Computed values

[LDA] Cu₂RhTa (space group I-4m2) (remark: doubtful: it includes the strain energy of another functional's geometry): heat of formation = -0.2 eV per atom
[r²SCAN+rVV10] InAl2P3 (space group I-4m2): calculated minimum direct band gap = 2.083 eV
[rigid-ion Morse (force field)] TiGeO₄ (space group I-4m2), -1% biaxial strain in the (001) plane: cell volume per atom = 11 A^3/atom
[optB88-vdW] hexagonal WSi₂ (space group P6₂22): cell volume per atom = 14 A^3/atom [lab value: WSi2 (I4/mmm): volume = 13.48 Å³/atom (diffraction)]
[rVV10] BiScSb₂Se₂Te₄ (space group Pm): softest optical mode frequency at q = 0 (negative if unstable) = 37.92 1/cm
[TM] Mg2HfS3O (space group Cm): cell volume per atom = 20 A^3/atom
[r²SCAN+D3(BJ)-ATM] AlCd₂AgTe₄ (space group I-42m), +1.5% biaxial strain in the (001) plane: E_strained − E_unstrained = 1.836 meV/atom, average of the two in-plane principal stresses (tension taken as positive) = 0.596 GPa
[RPA@r²SCAN] Nb₂H (space group C2/m): heat of formation = -0.1 eV per atom
[r²SCAN] GaIn₂P₂As (space group P3m1): heat of formation = -0.4 eV per atom
[GGA-PBEsol] InNiCoMn (space group F-43m): bulk modulus B_0 = 167 GPa
[optB86b-vdW] AlY₂N₃ (space group Immm), +2.4% biaxial strain in the (010) plane: cell volume per atom = 13 A^3/atom
[HSE06] GaRuZn (space group Cmcm): cell volume per atom = 14 A^3/atom
[GGA-PBEsol] MgAg2Cu (space group I4/mmm), +2.4% biaxial strain in the (110) plane: softest optical mode frequency at q = 0 (negative if unstable) = 84.90 1/cm
[rev-vdW-DF2] PbSr₃Te₄ (space group Pmmm): effective mass of electrons = 0.17 m_0
[PET-OMat-S (machine-learned potential)] L21 GaMnCo₂, +3% uniaxial strain along [111] (remark: without LO-TO splitting): top zone-centre optical mode = 260 1/cm [lab value: GaMnCo2 (Fm-3m): highest zone-centre phonon = 260 cm⁻¹ (film, room-temperature infrared reflectance and transmittance)]
[GGA-PBEsol] GaPtLaAg₂ (space group I4mm): bulk resistivity at room temperature = 22 micro-ohm cm